Simulation summary

Pb5SnZnSe7 (R3m), +2% uniaxial strain along [0001]; HSE06; calculated smallest valence-to-conduction band gap at the same k-point 0.989 eV
tetragonal Ge4 N8 Si1 Zr1 (I-4); RS-DDH; calculated smallest valence-to-conduction band gap at the same k-point 3.297 eV
tetragonal Ba1 Cu2 O2 (I41/amd), biaxial ε∥ = +1.5%, (110) plane; r2SCAN; calculated smallest valence-to-conduction band gap at the same k-point 1.762 eV
tetragonal Cd1 Ge1 In2 P4 (I-42m), constrained to the CdIn2GeAs4 lattice; HSE06; calculated smallest valence-to-conduction band gap at the same k-point 0.809 eV
orthorhombic Ba3 O9 Ti2 Zr1 (Cmmm), at a pressure of 6 GPa; r2SCAN; calculated smallest valence-to-conduction band gap at the same k-point 2.664 eV
orthorhombic Cl1 Ga1 Se1 (Pmmn); r2SCAN50; calculated smallest valence-to-conduction band gap at the same k-point 4.028 eV; median photon energy hν for optical transitions 9.085 eV
Ge3SnSe2Te2 (P4mm), +1.6% uniaxial strain along [110]; WC; calculated smallest valence-to-conduction band gap at the same k-point 0.439 eV
LaAgW2O8 (I-4), +1.5% uniaxial strain along [110], other dimensions held; r2SCAN; calculated smallest valence-to-conduction band gap at the same k-point 3.274 eV
hexagonal Ag1 Bi1 Ca1 (P63mc); r2SCANh; calculated smallest valence-to-conduction band gap at the same k-point 0.400 eV
triclinic As1 B4 Ga2 In2 P7 (P1), P1 chemical order, 32% hetero-pairs; evGW@r2SCAN (remark: doubtful: a label or description may not fit the structure that was computed); calculated smallest valence-to-conduction band gap at the same k-point 1.106 eV
SrCaCu4O6 (P21/m); r2SCAN0 (remark: doubtful); calculated smallest valence-to-conduction band gap at the same k-point 1.187 eV
rhombohedral Cu1 Nb1 O3 (R-3); GW (G₀W₀@HSE06); calculated smallest valence-to-conduction band gap at the same k-point 2.271 eV; median photon energy hν for optical transitions 3.907 eV; vs expt.: Cu1 Nb1 O3 (C2/m): smallest direct gap = 2.09 eV (powder, diffuse reflectance)
rhombohedral Al6 As1 N5 (R3); HSE06; calculated smallest valence-to-conduction band gap at the same k-point 3.273 eV; Voigt–Reuss–Hill shear modulus 98.70 GPa; Hill-averaged Young's modulus 248.2 GPa; elastic stiffness coefficient c11 321.0 GPa; elastic stiffness coefficient c12 118.3 GPa; elastic stiffness coefficient c13 85.57 GPa
C14H8S6 (P21/c); HSE06+D3(BJ) (remark: doubtful: the cell isn't fully relaxed); calculated smallest valence-to-conduction band gap at the same k-point 2.025 eV; hole effective mass (harmonic mean over directions) 2.031 m0
monoclinic S1 Se2 (P21), at a pressure of 8 GPa; rev-vdW-DF2; calculated smallest valence-to-conduction band gap at the same k-point 1.105 eV
rhombohedral Ba1 I6 Sr1 Tl2 (R3), [0001] axis strained by +4.5%, remaining dimensions unchanged; PBE0; calculated smallest valence-to-conduction band gap at the same k-point 5.000 eV; median photon energy hν for optical transitions 7.408 eV
orthorhombic Cs2 Rb2 Se1 Te1 (Imma); r2SCANh; calculated smallest valence-to-conduction band gap at the same k-point 2.787 eV
monoclinic Br2 Cl1 Cs2 I1 Pd1 (Pm); RS-DDH; calculated smallest valence-to-conduction band gap at the same k-point 4.058 eV
Cu2GeSe3 (Cmc21); BLYP+U; calculated smallest valence-to-conduction band gap at the same k-point 0.254 eV; vs expt.: Cu2GeSe3 (Imm2): band gap = 0.78 eV
Sn5Se4Te (I4/mmm), on the lattice of Pb5Se4Te; HSE06 (remark: doubtful: the gap is so narrow that the bands may be crossed or inverted); calculated smallest valence-to-conduction band gap at the same k-point 0.026 eV; vs expt.: unstrained SnSe0.8Te0.2 (alloy, Pnma): optical gap = 0.6 eV (298 K, Te content approximately 20%, near solubility limit)
monoclinic bismuth dioxide (BiO2) (C2/c), biaxial ε∥ = +2%, (001) plane; GW (G₀W₀@r2SCAN); calculated smallest valence-to-conduction band gap at the same k-point 2.242 eV; vs expt.: unstrained BiO2 (monoclinic, C2/c): optical gap = 2.0 eV (powder, UV-Vis diffuse reflectance)
Mg2Cd2S2TeSe (Pm); HSE06; calculated smallest valence-to-conduction band gap at the same k-point 2.146 eV; median photon energy hν for optical transitions 6.664 eV
cubic Cs3 I4 Rb1 (Im-3m); HSE06@PBE; calculated smallest valence-to-conduction band gap at the same k-point 4.517 eV
Mg2TiSiN4 (Pmn21), +1% biaxial strain in the (001) plane; r2SCAN; calculated smallest valence-to-conduction band gap at the same k-point 3.330 eV
monoclinic Au1 Cu1 K2 Se2 (C2/m); HSE06; calculated smallest valence-to-conduction band gap at the same k-point 2.348 eV
triclinic Mo3 O16 W1 Zr2 (P1), (001)-plane biaxial strain: +1%, cell clamped out of plane; HSE06; calculated smallest valence-to-conduction band gap at the same k-point 4.457 eV
α-cristobalite germanium dioxide (P41212), uniaxial strain ∥ [110]: -2.4%; r2SCAN; calculated smallest valence-to-conduction band gap at the same k-point 4.202 eV; vs expt.: unstrained GeO2 (rutile, P42/mnm): band gap = 4.68 eV
rhombohedral Mg1 S1 Se1 Zn1 (R3m), biaxial ε∥ = -2%, (10-10) plane; HSE06@PBE; calculated smallest valence-to-conduction band gap at the same k-point 2.976 eV
C4H9NO4Se (Pc), at 4.5 GPa; r2SCAN+D3(BJ)-ATM; calculated smallest valence-to-conduction band gap at the same k-point 3.917 eV
Cs4CdZnGe2 (C2/m), -1.5% biaxial strain in the (001) plane; r2SCANh; calculated smallest valence-to-conduction band gap at the same k-point 1.025 eV
trigonal Ga2 In1 Se2 Te1 (P3m1), at a pressure of 2 GPa; MVS; calculated smallest valence-to-conduction band gap at the same k-point 1.337 eV
B20 RuGe, uniaxial strain ∥ [001]: +0.75%; HSE06 (remark: doubtful); calculated smallest valence-to-conduction band gap at the same k-point 0.660 eV; vs expt.: unstrained RuGe (B20 cubic, P213): band gap = 0.15 eV (ceramic, electrical resistivity)